Calculated properties

Q: What does hybrid DFT (HSE06) give for HfNb3Se6 (space group R-3, #148)?
A: The D_calc is 6.482 g cm⁻³, the mean nearest-neighbour (NN) spacing is 2.564 Å, the unit-cell parameter a is 9.642 Å, the lattice parameter c is 17.77 Å and the average distance from the Se site to its first coordination shell is 2.655 Å.

Experimentally, In (I4/mmm) has a band gap of 0 eV (a metal, no gap).
Task: estimate the DFT (r2SCAN) result for hcp In.
Answer: calculated E_g 0.00 eV

Task: estimate the hybrid DFT (HSE06) result for NbRuNiAl (space group F-43m, #216).
Answer: enthalpy of formation -0.53 eV/atom

Task: estimate the AM05 result for Mg3Pd2AuGa3 (space group P-62m, #189).
Answer: enthalpy of formation -0.51 eV/atom

Q: What does PET-OMat-S (machine-learned potential) give for RbBiSe2 (space group R-3m, #166)?
A: The minimum optical phonon frequency ω_min at the Γ point (imaginary modes negative) is 50.17 cm⁻¹, the average κ_L at room temperature is 1.155 W m⁻¹ K⁻¹, the phonon thermal conductivity κ_ph in the plane normal to c at room temperature is 1.287 W m⁻¹ K⁻¹, the κ_L along the c axis at room temperature is 0.891 W m⁻¹ K⁻¹ and the κ_l,avg (300 K, no isotope scattering) is 1.158 W m⁻¹ K⁻¹.

Q: What does SevenNet-0+D3(BJ) (machine-learned potential) give for Ca2GaSbO6 (space group C2/m)?
A: The G_Hill is 70.93 GPa, the aggregate Young's modulus Y (VRH) is 185.2 GPa, the polycrystalline Poisson's ratio ν (Hill average) is 0.305, the longitudinal sound speed in the polycrystalline material is 6.960 km/s, the polycrystalline transverse sound velocity is 3.683 km/s and the Debye temperature from elastic constants is 540.3 K.

Q: What does HSE12s give for beta-Sn (space group I41/amd) (-3.6% uniaxial strain along [100], other dimensions held)?
A: The electronic density of states near the Fermi level (within about 0.2 eV) is 0.389 states/eV per atom, the average band velocity magnitude at E_F is 14.76 10⁵ m/s and the uniaxial stress σ (positive in tension) is -3.211 GPa.

Q: What does rVV10 give for ZrMoSeTe3 (space group P3m1)?
A: The volume is 27.6 Å^3/atom.

Q: What does DFT (r2SCAN) give for D019 WCo3 (space group P63/mmc) (-3% biaxial strain in the (0001) plane)?
A: The net magnetic moment μ is 0.45 μB/atom.

Task: estimate the DFT (r2SCAN) result for AgAlS2 (space group P-4m2, #115) (1.5 GPa) (remark: without LO-TO splitting).
Answer: highest optical phonon frequency at Γ 478 cm⁻¹

Q: What does DFT-PBEsol give for ordered In0.5Al0.5P0.5As0.5 (space group P3m1, #156) (uniaxially strained by -1.5% along [1-100])?
A: The total energy per atom referenced to zero strain is 1.661 meV atom⁻¹ and the uniaxial stress σ (positive in tension) is -1.417 GPa.

Q: What does HSE06+D3(BJ) give for Cu2TeI3Br3 (space group P1, #1)?
A: The incompressibility is 20 GPa.